Computed values

| Formula | Space group | System | Method | Remark | Total magnetic moment per atom [μB/atom] | experimental value |
|---|---|---|---|---|---|---|
| Mg3CuO4 | Pm-3m | at the lattice parameters of Mg3CdO4 | GGA-PBEsol | - | 0.00 | - |
| Lu2CoMnO6 | P21/c | - | r²SCAN | - | 0.60 | saturation moment per atom 0.6 μB (monoclinic double perovskite, ceramic, in a saturating field, 0.5 K, pulsed-field extraction magnetometry) |
| W3Mo2Fe5P6 | Cm | - | GGA-PBE | - | 0.26 | - |
| CdI2-type cobalt(II) iodide | - | - | HSE | not the ground state | 1.00 | - |
| YMoSe3 | P3m1 | +0.75% uniaxial strain parallel to [11-20] | DFT-LDA | - | 0.00 | - |
| Ca2RuNbO6 | P4/mmm | at p = 1.5 GPa | GGA-PBE | - | 0.04 | - |
| MnCoO2 | I41/amd | - | GGA-PBEsol | - | 1.69 | - |
| Eu3Ni4In4 | I-43m | - | GGA-PBEsol | - | 1.90 | - |